MgNbSb [P4/nmm] by PET-OMAD-S (machine-learned potential) -> formation energy -0.3 eV/atom
Sc2InN3 [P-3m1] by LMBJ -> theoretical band gap 2.0 eV
AlGaTe2 [Cm] by HSE06+D3(BJ) (remark: doubtful: it includes the strain energy of another functional's geometry) -> energy of mixing from GaTe and AlTe in the C2/m structure -9.409 meV/atom
trigonal ZrTaSnSe6 [P3m1] by HSE06+D3(BJ) -> density of states within about 0.2 eV of the Fermi level 0.242 states/eV per atom, shear modulus (Hill average) 31.48 GPa, Young's modulus (Hill average) 76.99 GPa, elastic constant C11 133.5 GPa, elastic constant C12 31.81 GPa, elastic constant C13 15.01 GPa
Mg2HfO4 [C2/m], -1.5% biaxial strain in the (100) plane by HSE06+BSE -> binding energy of the lowest direct exciton 0.587 eV, energy of the lowest bright exciton 5.037 eV, refractive index at 589 nm with excitons 1.894
tetragonal CuAl [P4/mmm] by rVV10+SOC -> volume 14 Å³/atom; vs experimental value: CuAl (C2/m): volume = 14.03 Å³/atom (diffraction)
cubic FePdRhGe [F-43m] by DFT (PBEsol) -> formation energy -0.2 eV/atom
monoclinic RbGaBr3 [C2/m] by r²SCAN+D3(BJ)-ATM (remark: doubtful: it includes the strain energy of another functional's geometry) -> formation energy -1.6 eV/atom